How well do first-principles methods describe CuGaO2 (Pna21)?

Volume: lab: 11.90 Å³/atom (293 K, diffraction) | calculated: PET-OMAD-S (machine-learned potential) 11.71 Å³/atom; r2SCAN+U 11.84 Å³/atom; PBE+D3(BJ) 11.95 Å³/atom; r2SCAN+rVV10 11.69 Å³/atom; LDA 11.3 Å³/atom; r²SCAN 11.91 Å³/atom; MACE-MPA-0 (machine-learned potential) 12.41 Å³/atom; r2SCAN+U+rVV10 11.71 Å³/atom; r2SCANh 11.8 Å³/atom; SevenNet-0+D3(BJ) (machine-learned potential) 11.89 Å³/atom; PET-OMat-S (machine-learned potential) 12.3 Å³/atom; GGA-PBE 12.32 Å³/atom; HSE06 11.98 Å³/atom; GGA-PBEsol 11.66 Å³/atom
Band gap: lab: 1.47 eV (optical gap, at an unstated temperature, by diffuse reflectance, on a powder) | calculated: TASK 0.18 eV; mBEEF 0.27 eV; LDA 0.16 eV; PBEsol+U 0.33 eV; GGA-PBE 0.18 eV; r²SCAN 0.55 eV; BLYP 0.25 eV; HSE06 1.42 eV; DD-r2SCANH with spin-orbit coupling 1.81 eV; LMBJ 0.50 eV; CAM-B3LYP 4.43 eV; GGA-PBEsol 0.17 eV; r2SCAN+rVV10 0.44 eV; mBJ 0.40 eV